Compound	Symmetry	Case	Method	Remark	Result	experiment
Cs$_{2}$CdGeCl$_{6}$	Fm-3m	-	DFT (PBEsol)	-	lowest optical-branch frequency at the BZ center (negative for an imaginary mode) 31.04 cm-1; average electronic part of the relative permittivity 4.286; polarization-averaged long-wavelength refractive index 2.070; optical birefringence (extraordinary minus ordinary) 0.000	-
BaIrGe	P4/nmm	+1.5% biaxial strain in the (001) plane	hybrid DFT (HSE06)	doubtful: it relaxed to a cell whose proportions differ from the given one's by over 8%	lowest optical-branch frequency at the BZ center (negative for an imaginary mode) 65.10 cm-1	-
CaPb2SnTe4	P2/m	+1.2% uniaxial strain along [001]	WC	-	strain energy 0.644 meV/atom; uniaxial stress (tension positive) 0.538 GPa	-
In$_{3}$Al$_{2}$P$_{2}$As$_{3}$	R3m	-	DFT (r2SCAN)	-	formation energy from the elements -0.47 eV atom⁻¹	-
KMnF$_{2}$Cl$_{2}$	P4/mmm	-	DFT (r2SCAN)	-	lowest optical-branch frequency at the BZ center (negative for an imaginary mode) 90.68 cm-1	-
MoN	P63/mmc	at 1.5 GPa	hybrid DFT (HSE06)	-	mean atomic volume 9.7 Å³ per atom	MoN (P63mc) at ambient pressure: volume = 10.01 Å³/atom (diffraction)
La3CuSnSe7	P6_3	uniaxially strained by -4.5% along [11-20]	DFT (r2SCAN)	-	lowest optical-branch frequency at the BZ center (negative for an imaginary mode) 19.26 cm-1	-
Ba$_{3}$P$_{2}$	P-3m1	-	DD-RSH-CAM	-	calculated lowest direct band-gap energy E$_{dir}$ 1.199 eV	-
Nb$_{2}$Ta	C2/m	+1% uniaxial strain along [100]	hybrid DFT (HSE06)	-	calculated energy gap 0.00 eV	-
YSc$_{4}$InN$_{6}$	Pmmm	-	hybrid DFT (HSE06)	-	formation energy from the elements -1.61 eV atom⁻¹	-
Au$_{2}$CdSiSeTe$_{3}$	Cm	-	DFT (r2SCAN)	-	mass density 7.066 g cm⁻³; average nearest-neighbor distance 2.540 angstrom; lattice constant a 8.772 angstrom; unit-cell parameter b 8.811 angstrom; c lattice constant 7.422 angstrom; β angle of the conventional unit cell 125.3 degrees	-
Sc3O	P63/mcm	-	DFT (PBEsol)	-	mean atomic volume 17.7 Å³ per atom	-
AgIn$_{3}$As$_{2}$S$_{2}$	P-4m2	-	hybrid DFT (HSE06)	-	calculated energy gap 0.67 eV	-
Y2ScInN4	Cmmm	at 7.5 GPa	DFT (r2SCAN)	-	maximum distance from Y to its first-shell neighbors 2.351 angstrom; (V − V$_{0}$)/V$_{0}$ -3.807 %	-
HfScAu$_{8}$Zn$_{2}$	P-1	-	hybrid DFT (HSE06)	-	mean density of states in a window of roughly ±0.4 eV centred on E$_{F}$ 0.284 states/eV per atom	-
CrMo$_{2}$Os$_{6}$Si$_{3}$	Immm	on the lattice of CrMo2Fe6Si3	hybrid DFT (HSE06)	-	calculated energy gap 0.00 eV	-